DFT results

Mo3AlC2 (space group P63/mmc), +1.2% biaxial strain in the (0001) plane; GGA-PBEsol; N(E) within ~0.4 eV of EF: 0.711 states/eV per atom; strain energy: 4.277 meV per atom; mean in-plane normal stress in the tension-positive convention: 4.572 GPa
orthorhombic RbKSe3 (space group #36); MACE-MPA-0 (machine-learned potential); min. optical phonon freq. at Γ (imag. as negative): 34.16 cm^-1
rhombohedral GdBN2 (space group #167); PBE+U; magnetic moment per atom: 0.00 Bohr magnetons per atom
hexagonal ZrMoN2 (space group #187); r²SCAN; average volume per atom: 12.8 Å³ per atom
orthorhombic RuB2 (space group #59), +2.4% biaxial strain in the (001) plane, other dimensions held; r²SCAN; calculated E_gap: 0.00 eV; vs observed: unstrained RuB2 (orthorhombic layered, puckered boron honeycomb, Pmmn): band gap = 0 eV (metallic, no gap)
tetragonal Mn3ZnF8 (space group #111), +1.2% uniaxial strain along [001]; SevenNet-0 (machine-learned potential); average volume per atom: 12.2 Å³ per atom
h-BN, +3% biaxial strain in the (0001) plane; rev-vdW-DF2; average volume per atom: 9.6 Å³ per atom; vs observed: unstrained BN (P63/mmc): volume = 9.04 Å³/atom (diffraction)
cubic MoNi2Al (space group #225); WC; N(E) within ~0.2 eV of EF: 0.835 states/eV per atom; mean carrier speed at the Fermi energy: 3.226 10⁵ m/s